Computed values

Q: What does HSE06 hybrid DFT give for CsNa2CdF5 [Immm]?
A: The theoretical smallest valence-to-conduction band gap at the same k-point is 6.477 eV and the median energy of optical excitations is 15.41 eV.

Task: estimate the MACE-MPA-0 (machine-learned potential) result for PbBa₃O₅ [P4̄3m] (remark: without LO-TO splitting).
Answer: highest Γ-point phonon frequency 569 1/cm

Task: estimate the WC result for monoclinic BiBaO₃ [C2/m] (uniaxial [001] strain of -1.5%).
Answer: D(E) averaged from about 0.2 eV below to about 0.2 eV above EF 0.097 states/eV per atom, strain energy 1.853 meV/atom and uniaxial stress (tension positive) -2.224 GPa

Task: estimate the TM result for Cu₃SrBa₂As₃ [R32] (R32 ordering, 42% unlike pairs).
Answer: D(E) averaged from about 0.4 eV below to about 0.4 eV above EF 0.293 states/eV per atom

Q: What does MACE-MPA-0 (machine-learned potential) give for GaY₂CaO [P4/mmm]?
A: The average volume per atom is 21 A^3/atom.

Q: What does r2SCAN meta-GGA give for AuPt₂Sr₆ [P3̄1m] (+2.4% biaxial strain parallel to (0001))?
A: The a is 7.710 Å, the cell parameter along the c axis is 6.993 Å, the calculated density is 5.133 g/cm3, the mean nearest-neighbour distance is 3.054 Å, the min. Sr–1NN distance is 3.035 Å and the first-shell Sr bond distance (max.) is 3.206 Å.

Task: estimate the PBE+U result for CoCdKF₆ [Imma].
Answer: formation enthalpy -2.5 eV per atom

Task: estimate the GGA-PBEsol result for NiTa₂As [P2₁/m].
Answer: D(E) averaged from about 0.2 eV below to about 0.2 eV above EF 0.519 states/eV per atom

Task: estimate the GGA-PBEsol result for rock-salt CdTe [Fm-3m] (-0.75% biaxial strain in the (110) plane).
Answer: D(E) averaged from about 0.2 eV below to about 0.2 eV above EF 0.463 states/eV per atom, average band velocity magnitude at EF 5.921 10⁵ m/s, strain energy 0.954 meV/atom and ⟨σ∥⟩ (tension positive) -0.645 GPa

Task: estimate the EAM (force field) result for MoPt3 [R-3m].
Answer: average volume per atom 15 A^3/atom

Q: What does HSE06 hybrid DFT give for Ni₅Co₄Ru [P3m1]?
A: The theoretical bandgap energy is 0.0 eV.

Q: What does GGA-PBEsol give for Nb₁₂Li₇N₂₄ [P1̄]?
A: The average volume per atom is 12 A^3/atom.

Task: estimate the r2SCAN meta-GGA result for SnTl₂F₆ [Fm3̄m].
Answer: average volume per atom 18 A^3/atom

Q: What does PET-OMat-S (machine-learned potential) give for Rh₅NiMo₄Mg₂ [I4/mmm] (-2% biaxial strain parallel to (001))?
A: The strain energy is 10.86 meV/atom and the ⟨σ∥⟩ (tension positive) is -6.028 GPa.

Q: What does HSE06+D3 give for BiOF [P3m1] (remark: doubtful: it relaxed to a cell whose proportions differ from the given one's by over 8%)?
A: The onset of the high-absorption region (α ≥ 10/μm) is 3.973 eV, the reflectance at 589 nm is 11.76 %, the RI at 589 nm is 2.044, the extinction coefficient k at 589 nm is 0.000, the RI at 193 nm is 2.837 and the extinction coefficient k at 193 nm is 0.868.
In experiments on BiOF (zavaritskite, P4/nmm), the refractive index is 2.213 (at 589 nm).

Task: estimate the HSE06+D3(BJ) result for C₁₀H₄F₃NO₂S [P2₁/c] (under 2 GPa).
Answer: average volume per atom 10 A^3/atom
Measurements on C10H4F3NO2S (P21/c) at ambient pressure find a volume of 11.35 Å³/atom (120 K, diffraction).